DFT results

With PET-OMat-S (machine-learned potential), we obtain for HgMg3SeTe3 (space group P3m1, No. 156) an enthalpy of formation of -0.77 eV atom⁻¹.

Calculations on MgZr3N4 (space group I4/mmm, No. 139) with r2SCAN+D3(BJ)+SOC yield an enthalpy of formation of -1.88 eV atom⁻¹.

Calculations on CrN2 (space group P-6m2, No. 187) with MS2 yield an enthalpy of formation of -0.25 eV atom⁻¹.

Calculations on GaAl2PAs2 (space group Immm, No. 71) with HSE06 yield an enthalpy of formation of -0.21 eV atom⁻¹.

With PET-OMAD-S (machine-learned potential), we obtain for Sr6Te2S3Se (space group C2) an enthalpy of formation of -1.99 eV atom⁻¹.

With r2SCAN+SOC, we obtain for NaAlSnS4 (space group I-4, No. 82) an enthalpy of formation of -1.02 eV atom⁻¹.

With HSE06, we obtain for AlGaAsSb (space group Cc) an enthalpy of formation of -0.39 eV atom⁻¹.

Calculations on Ti3NbRu (space group R3m, No. 160) with PBEsol yield an enthalpy of formation of -0.30 eV atom⁻¹.

With LDA, we obtain for LaAg2Al2 (space group I4/mmm) an enthalpy of formation of -0.38 eV atom⁻¹.

Calculations on BaPtCu4 (space group P-6m2, No. 187) with SCAN yield an enthalpy of formation of -0.20 eV atom⁻¹.

With HSE06, we obtain for In4AuCu (space group I422) an enthalpy of formation of -0.12 eV atom⁻¹.

With LDA, we obtain for Co2Pt2IrAl (space group P4mm, No. 99) (remark: doubtful: it includes the strain energy of another functional's geometry) an enthalpy of formation of -0.19 eV atom⁻¹.

Calculations on SrSn3Se4 (space group Cmmm, No. 65) with PBEsol yield an enthalpy of formation of -0.83 eV atom⁻¹.

Calculations on rhombohedral LaCrO3 with r²SCAN (remark: not the ground state) yield an enthalpy of formation of -3.17 eV atom⁻¹. Measurements on LaCrO3 (Pnma) find a formation enthalpy of -1536 kJ/mol (298.15 K, from solid-state cell emf measured at 875-1175 K).

Calculations on ScIn2AlN4 (space group Cmmm) with PBEsol yield an enthalpy of formation of -0.66 eV atom⁻¹.

Calculations on Sr2SnSiO6 (space group P2_1, No. 4) with PBEsol yield an enthalpy of formation of -2.58 eV atom⁻¹.

With r²SCAN, we obtain for ZrNbSi2As2 (space group P4mm, No. 99) an enthalpy of formation of -0.74 eV atom⁻¹.

With r2SCAN+rVV10, we obtain for Mg2Sc2Cu (space group I4/mmm, No. 139) an enthalpy of formation of -0.14 eV atom⁻¹.

Calculations on ZrSn3Te5Se3 (space group P1, No. 1) with LDA yield an enthalpy of formation of -0.36 eV atom⁻¹.

With HSE06, we obtain for Sr4As2ClBr (space group P2/m) an enthalpy of formation of -1.80 eV atom⁻¹.

With optB88-vdW, we obtain for K2GeSeTe (space group P2_1/m, No. 11) (remark: doubtful: it includes the strain energy of another functional's geometry) an enthalpy of formation of -0.82 eV atom⁻¹.

With SG4, we obtain for Cd2SnSiP4 (space group I-42m, No. 121) an enthalpy of formation of -0.07 eV atom⁻¹.

Calculations on CaNiSi (space group P4/nmm, No. 129) with HSE06 yield an enthalpy of formation of -0.53 eV atom⁻¹.

With r²SCAN, we obtain for TaRu3Ga2 (space group P4/mmm) an enthalpy of formation of -0.49 eV atom⁻¹.

Calculations on Rh3NiAl4 (space group P4/mmm) with WC yield an enthalpy of formation of -0.96 eV atom⁻¹.

Calculations on TiNb2Pt (space group Ama2) with r²SCAN yield an enthalpy of formation of -0.59 eV atom⁻¹.

With PET-OMAD-S (machine-learned potential), we obtain for Li2Pb2Se3 (space group C2/m, No. 12) an enthalpy of formation of -0.80 eV atom⁻¹.

Calculations on CsRb2Bi3Te2SSe3 (space group Cm, No. 8) with PBEsol yield an enthalpy of formation of -0.71 eV atom⁻¹.

Calculations on MgTaRh2 (space group I4/mmm, No. 139) with OFR2 yield an enthalpy of formation of -0.56 eV atom⁻¹.

Calculations on In2Mg (space group I4/mcm, No. 140) with rMS-RPBEl (remark: doubtful: it includes the strain energy of another functional's geometry) yield an enthalpy of formation of -0.02 eV atom⁻¹.

Calculations on InGa3P2Sb2 (space group Amm2, No. 38) with HSE06 yield an enthalpy of formation of -0.26 eV atom⁻¹.

With r2SCAN+rVV10+SOC, we obtain for TaNb3W2C3 (space group P3m1, No. 156) an enthalpy of formation of -0.46 eV atom⁻¹.